| formula | space group | system | method | remark | result | experiment |
|---|---|---|---|---|---|---|
| trigonal AlBP2 | P3m1 | at p = 5 GPa | PBEsol | doubtful: the gap is so narrow that the bands may be crossed or inverted | calculated minimum direct band gap 1.321 eV | - |
| CaGeO3 perovskite | Pnma | (100) biaxial strain, ε = -0.75% | GW (G₀W₀@HSE06) | - | calculated minimum direct band gap 5.221 eV | - |
| SrAg2SiSTe3 | Cm | on the lattice of BaAg2SiSTe3 | WC | - | calculated minimum direct band gap 0.931 eV | - |
| trigonal ZnHfN2 | P3m1 | +1.5% [0001] uniaxial strain | evGW0@r²SCAN | - | calculated minimum direct band gap 3.543 eV | - |
| cubic As4SiS8 | F-43m | at p = 2 GPa | HSE06 | - | calculated minimum direct band gap 2.384 eV | - |
| tetragonal SrBaZnN2 | I4mm | - | PBEsol | - | calculated minimum direct band gap 0.714 eV | - |
| zinc-blende ZnS | F-43m | +2% uniaxial strain along [110] | HSE06 | - | calculated minimum direct band gap 3.302 eV | unstrained ZnS (sphalerite, F-43m): band gap 3.54 eV (298 K) |
| orthorhombic CuInSSe | I212121 | -2.25% [001] uniaxial strain | B3PW91 | - | calculated minimum direct band gap 1.274 eV; strain-induced change in total energy 1.674 meV/atom; σ (uniaxial, tension positive) -0.854 GPa | unstrained CuInSSe (alloy, I-42d): band gap 1.2 eV |
| monoclinic K2ThCu2S4 | C2/m | (100) biaxial strain, ε = +1.5% | CAM-B3LYP+SOC | - | calculated minimum direct band gap 4.941 eV | unstrained K2ThCu2S4 (C2/m): band gap 2.17 eV (optical measurement) |
| orthorhombic Cd3S2Se | Imm2 | - | GW (G₀W₀@HSE06) | - | calculated minimum direct band gap 2.191 eV | - |
| rhombohedral SrAuH3 | R3m | lattice fixed to that of BaAuH3 | SG4 | - | calculated minimum direct band gap 2.352 eV | - |
| rhombohedral Al4C3 | R-3m | +2% uniaxial strain along [11-20] | RS-DDH | - | calculated minimum direct band gap 2.826 eV | - |